Calculated properties

At the DFT (r2SCAN) level, a sulfur dopant on an arsenic site (site 1 of 2) in As₃Ga₄Sb [C222₁] (1 in 12) shows a computed largest spacing between adjacent energy levels near the Fermi level of 0.391 eV and a computed E_LUMO − E_HOMO of 0.000 eV. In the lab, GaAs0.75Sb0.25 (alloy, F-43m) shows a band gap of 1.08 eV (film, 300 K, photoemission).
According to r2SCANh, a germanium dopant on a carbon site in Al₄CO₄ (aluminium tetraoxycarbide) [Cmc2₁] (1 in 6) has a computed largest spacing between adjacent energy levels near the Fermi level of 3.811 eV and a computed E_LUMO − E_HOMO of 3.811 eV.
According to DFT-LDA, a neutral carbon-site vacancy (2-fold site) in H₈CdC₄N₆S₄ [P1̄] (46-atom cell) (remark: doubtful) has a computed largest spacing between adjacent energy levels near the Fermi level of 1.327 eV.
At the GW (G0W0@r2SCAN) level, Al₂O₃ (aluminum(III) oxide) [Pm] shows a computed largest spacing between adjacent energy levels near the Fermi level of 7.248 eV and a computed E_LUMO − E_HOMO of 7.248 eV. When Al2O3 (α, R-3c) is measured, the band gap is 8.8 eV (direct).
According to HISS, Ba₆SSe₅ [C2/m] has a computed largest spacing between adjacent energy levels near the Fermi level of 3.200 eV and a computed E_LUMO − E_HOMO of 3.200 eV.
At the HSEsol level, a gold dopant on a zinc site in Cd₃S₃TeZn [P3m1] (1 in 4) (remark: doubtful) shows a computed largest spacing between adjacent energy levels near the Fermi level of 1.071 eV, a net magnetic moment of the simulation cell (spin only) of 0.000 μ_B and a largest local magnetic moment (spin contribution) of 0.000 μ_B.
At the DFT-LDA level, GaMgNbOs [F4̄3m] shows a computed largest spacing between adjacent energy levels near the Fermi level of 0.346 eV and a computed E_LUMO − E_HOMO of 0.346 eV.
At the hybrid DFT (HSE06) level, neutral hydrogen in an interstitial position in BaF₆V₂ [P3̄1m] (27-atom cell) (remark: not the ground state) shows a computed largest spacing between adjacent energy levels near the Fermi level of 2.926 eV, a computed E_LUMO − E_HOMO of 0.195 eV, a net magnetic moment of the simulation cell (spin only) of 17 μ_B and a largest local magnetic moment (spin contribution) of 2.383 μ_B.
According to hybrid DFT (HSE06), a nitrogen dopant on an oxygen site (site 5 of 5) in Li₄O₅Te [P1̄] (1 in 20) has a computed largest spacing between adjacent energy levels near the Fermi level of 2.886 eV, a computed E_LUMO − E_HOMO of 2.886 eV, a net magnetic moment of the simulation cell (spin only) of 1 μ_B and a largest local magnetic moment (spin contribution) of 0.694 μ_B.
According to PBE0, a bismuth dopant on an antimony site (site 1 of 4) in Al₆AsNSb₄ [C2] (1 in 16) (remark: doubtful) has a computed largest spacing between adjacent energy levels near the Fermi level of 0.919 eV and a computed E_LUMO − E_HOMO of 0.919 eV.
At the optB88-vdW level, delafossite copper(I) gallium oxide shows a computed largest spacing between adjacent energy levels near the Fermi level of 1.040 eV and a computed E_LUMO − E_HOMO of 1.040 eV. When it is measured, the band gap is 2.55 eV (powder, optical absorption).
At the hybrid DFT (HSE06) level, a neutral phosphorus-on-arsenic antisite (site 1 of 2) in As₂Ga₇PSb₄ [Imm2] (28-atom cell) shows a computed largest spacing between adjacent energy levels near the Fermi level of 0.799 eV and a computed E_LUMO − E_HOMO of 0.799 eV.
According to DD-RSH-CAM, a neutral gallium-site vacancy (4-fold site) in GaI₂ (digallium tetraiodide) [C2] (48-atom cell) has a computed largest spacing between adjacent energy levels near the Fermi level of 1.943 eV, a computed E_LUMO − E_HOMO of 1.943 eV, a net magnetic moment of the simulation cell (spin only) of 1 μ_B and a largest local magnetic moment (spin contribution) of 0.341 μ_B.
At the DFT (r2SCAN) level, a neutral oxygen-site vacancy (site 2 of 2) in Mg₂O₆SbSc [R3] (40-atom cell) shows a computed largest spacing between adjacent energy levels near the Fermi level of 2.493 eV and a computed E_LUMO − E_HOMO of 2.493 eV.
According to hybrid DFT (HSE06), a zinc dopant on an aluminum site in LiAlH₄ (lithium alanate) [I4₁/a] (25% Zn) has a computed largest spacing between adjacent energy levels near the Fermi level of 3.348 eV and a computed E_LUMO − E_HOMO of 0.000 eV.
According to DFT (PBEsol), a selenium dopant on an oxygen site in IrO₆Sr₄ [R3̄c] (1 in 24) has a computed largest spacing between adjacent energy levels near the Fermi level of 1.813 eV and a computed E_LUMO − E_HOMO of 0.000 eV.
At the DFT-LDA level, a phosphorus dopant on a vanadium site in tetragonal zircon bismuth vanadium tetraoxide [I4₁/amd] (25% P) shows a computed largest spacing between adjacent energy levels near the Fermi level of 2.688 eV and a computed E_LUMO − E_HOMO of 2.688 eV.
At the HISS level, CuF₆Y [R3̄] (remark: doubtful: it relaxed to a cell whose proportions differ from the given one's by over 8%) shows a computed largest spacing between adjacent energy levels near the Fermi level of 5.196 eV, a computed E_LUMO − E_HOMO of 5.023 eV and a largest local magnetic moment (spin contribution) of 1.413 μ_B.
At the DFT-LDA level, a neutral Au-on-Rb antisite in RbK3Au2P2 [Pm] (32-atom cell) shows a computed largest spacing between adjacent energy levels near the Fermi level of 0.861 eV and a computed E_LUMO − E_HOMO of 0.861 eV.
At the hybrid DFT (HSE06) level, AgC₂N₃ (silver(I) dicyanamide) [Pnma] shows a computed largest spacing between adjacent energy levels near the Fermi level of 4.873 eV and a computed E_LUMO − E_HOMO of 4.873 eV.
At the DFT (PBEsol) level, a ruthenium dopant on an iridium site in AlF₆Ir [R3̄] (1 in 4) shows a computed largest spacing between adjacent energy levels near the Fermi level of 1.536 eV and a computed E_LUMO − E_HOMO of 0.178 eV.
According to evGW@r2SCAN, BrIO₂Y₂ [P4mm] has a computed largest spacing between adjacent energy levels near the Fermi level of 5.698 eV and a computed E_LUMO − E_HOMO of 5.698 eV.
According to DFT (PBEsol), an arsenic dopant on a sulfur site (next to 3 Cd and 1 Mg) in CdMgSSe [Pm] (1 in 8) has a computed largest spacing between adjacent energy levels near the Fermi level of 1.300 eV and a computed E_LUMO − E_HOMO of 0.000 eV.
According to hybrid DFT (HSE06), In₂S₇Sn₃ [P2₁/m] has a computed largest spacing between adjacent energy levels near the Fermi level of 1.020 eV and a computed E_LUMO − E_HOMO of 1.020 eV.
According to DFT-LDA, a mercury dopant on a lithium site in CrLiO₄Rb [P6₃] (1 in 6) has a computed largest spacing between adjacent energy levels near the Fermi level of 1.946 eV and a computed E_LUMO − E_HOMO of 0.215 eV.
At the hybrid DFT (HSE06) level, a neutral magnesium-on-cadmium antisite in As₃CdCsMg₃ [Pmm2] (32-atom cell) shows a computed largest spacing between adjacent energy levels near the Fermi level of 1.720 eV and a computed E_LUMO − E_HOMO of 1.720 eV.
At the hybrid DFT (HSE06) level, CsFeO₈S₂ [P3̄] (remark: not the ground state) shows a computed largest spacing between adjacent energy levels near the Fermi level of 3.700 eV, a computed E_LUMO − E_HOMO of 3.700 eV and a largest local magnetic moment (spin contribution) of 4.251 μ_B.
According to rev-vdW-DF2, a neutral bromine-site vacancy (2-fold site) in SnBr₂ (tin dibromide) [Pnma] (24-atom cell) has a computed largest spacing between adjacent energy levels near the Fermi level of 1.494 eV and a computed E_LUMO − E_HOMO of 0.306 eV. Experiment gives undoped SnBr2 (Pnma) a band gap of 3.4 eV (powder, 300 K, diffuse reflectance).
At the mTASK level, a cadmium dopant on an indium site in BiBr₆InK₂ [R3] (1 in 4) (remark: doubtful) shows a computed largest spacing between adjacent energy levels near the Fermi level of 0.968 eV.
According to hybrid DFT (HSE06), a sodium dopant on a lead site (next to 6 Te) in Pb₅STe₄ [C2/m] (1 in 15) has a computed largest spacing between adjacent energy levels near the Fermi level of 1.183 eV and a computed E_LUMO − E_HOMO of 0.000 eV.
At the hybrid DFT (HSE06) level, an iodine dopant on a tellurium site (site 9 of 9) in STe₉Zn₁₀ [Cm] (11.1% I) shows a computed largest spacing between adjacent energy levels near the Fermi level of 1.487 eV and a computed E_LUMO − E_HOMO of 0.000 eV.
At the AK13 level, an arsenic dopant on a nitrogen site in MnCN₂ (manganese(II) carbodiimide) [R3̄m] (1 in 16) shows a computed largest spacing between adjacent energy levels near the Fermi level of 1.993 eV and a computed E_LUMO − E_HOMO of 1.993 eV. As measured, undoped MnCN2 (R-3m) has a band gap of 3.4 eV (powder, 295 K, N K-edge X-ray emission and absorption).